Simulation summary

Formula, Symmetry, Case, Functional, Remark, Result, measured
In2Ga4As3Sb3, P3m1, -, r²SCANh, -, theoretical band gap 0.38 eV, -
CaCuO2, P4/mmm, +1% biaxial strain in the (100) plane, HSE06, -, theoretical band gap 0.00 eV, unstrained CaCuO2 (P4/mmm): band gap 1.5 eV
α-titanium, -, -2.4% uniaxial strain along [1-100], LDA, -, mean atomic volume 16.0 Å^3/atom, unstrained Ti (P63/mmc): volume 17.64 Å³/atom (diffraction)
tantalum trialuminide, P6_3/mmc, -, GGA-PBEsol, -, mean atomic volume 15.8 Å^3/atom, "TaAl3 (I4/mmm): volume 15.75 Å³/atom (293 K, diffraction)"
SrZnAsI, R-3m, -, LDA, doubtful: the gap is so narrow that the bands may be inverted, hole eff. mass (directional harmonic avg.) 0.249 m_0, -
AuCrO2, P63/mmc, -, HSE06, not the ground state, heat of formation -1.49 eV atom⁻¹, -
MoSe2, P63mc, -, LDA, without LO-TO splitting, highest phonon wavenumber at q = 0 (without LO–TO splitting) 304 cm^-1, "MoSe2 (2H, P63/mmc): highest zone-centre phonon 353 cm⁻¹ (few layers, film, 2 layers, 300 K, confocal Raman)"
Pb2AlTaO6, Fm-3m, -, WC, -, theoretical band gap 2.63 eV, -